DFT results

According to r²SCAN, harmonic, inverse perovskite Sr3SbN (element: Sr) has a lowest zone-center optical phonon frequency (r2SCAN, negative if imaginary) of 79 cm-1, a highest Γ-point phonon frequency without LO-TO splitting (r2SCAN) of 247 cm-1, a lowest cell-doubling phonon frequency (r2SCAN, negative if imaginary) of 28 cm-1, a largest imaginary phonon frequency (r2SCAN, given as negative, 0 if none) of 0 cm-1, a highest r2SCAN phonon frequency of 420 cm-1 and a r²SCAN mean phonon frequency of 149 cm-1. According to the Bethe-Salpeter equation (on r²SCAN's bands, from G0W0's gap), Ba3SrNb2O9 (P-3m1) has a calculated first bright exciton energy (based on the G0W0 gap) of 4.25 eV. At the r²SCAN+rVV10 level, NaCa(BF4)3 (P312) shows a mean atomic volume of 16.7 A^3/atom. According to r²SCAN+D4, Ge2Te3I4 (No. 12) has a minimum VB1–VB2 splitting over states near the VBM of 0.08 eV, an effective hole mass mh* along the direction of smallest mass of 0.58 m_e, a maximum eigenvalue of the hole effective-mass tensor of 2.75 m_e and a separation ΔE between the top valence band and the next lower band at the hole band edge of 0.43 eV. According to r²SCAN+rVV10, BaSnS2 (No. 14) has a CBM effective mass of 0.71 m_e. According to r2SCAN, Li2RhH3 (No. 71) has a mean atomic volume of 8.5 A^3/atom. At the r²SCAN+rVV10 level, BaPbSe2 (No. 166) shows a ρ of 6.43 g/cm3, a ΔE vs. competing phases of 25 meV/atom and a cohesive energy (E_coh) of 4.19 eV atom⁻¹. At the r2SCAN level, tetragonal Rb2KInF6 shows a mean atomic volume of 18.7 A^3/atom. As measured, Rb2KInF6 (I4/m) has a volume of 18.76 Å³/atom (270 K, diffraction).